cubic magnesium dioxide by DD-PBE0 → calculated electronic band gap 8.4 eV; vs observed: MgO2 (Pa-3): optical gap 4.41 eV (nanostructure, UV-Vis absorption)
InGa2AlAs4 (Amm2), uniaxial strain ∥ [100]: -2% by DSH → calculated electronic band gap 1.3 eV
Ga4Al3P3Sb4 (R3m) by r2SCAN+D3(BJ) → calculated electronic band gap 0.0 eV
ordered Sn0.25Si0.75 (Cm) by HSE06 → calculated electronic band gap 0.8 eV
PbHg2ZnTe4 (Pmm2) by HSE06 → calculated electronic band gap 0.7 eV
HfTiO4 (I41/amd), on the lattice of HfSiO4 by HSE06 → calculated electronic band gap 5.8 eV; vs observed: HfTiO4 (orthorhombic, Pbcn): optical gap 3.42 eV (nanostructure, nanocrystalline sputtered film, allowed indirect transition, optical transmission)
HfZr2Au (P4/mmm) by HISS → calculated electronic band gap 0.0 eV
zinc-blende boron nitride by mTASK → calculated electronic band gap 5.6 eV; vs observed: band gap 6.36 eV (cubic)
BaPdZn2 (R-3m), +3.6% biaxial strain parallel to (0001), zero out-of-plane strain by HSE06 → calculated electronic band gap 0.0 eV
CaBi2S4 (C2/m) by HSE06 → calculated electronic band gap 2.0 eV
AuZn2 (C2/m) by WC → calculated electronic band gap 0.0 eV
β-mercury(II) sulfide (F-43m), under uniaxial strain of +1% in the [001] direction, other dimensions fixed by PBEsol → calculated electronic band gap 0.0 eV; vs observed: HgS (F-43m): optical gap 0.54 eV (film, absorption edge from transmission and reflection)
MnNi2Ga (P4/mmm) by r2SCAN-L → calculated electronic band gap 0.0 eV; vs observed: MnNi2Ga (phase not stated): band gap 0 eV (metallic, no gap)
HfSeH2 (R3m), -1.5% biaxial strain in the (0001) plane by HSE06 → calculated electronic band gap 1.0 eV
AlIn2AuO6 (P-1) by HSE06 → calculated electronic band gap 3.4 eV
HfPd6Cd (P4/mmm), using the HfPd6In cell parameters by HISS → calculated electronic band gap 0.0 eV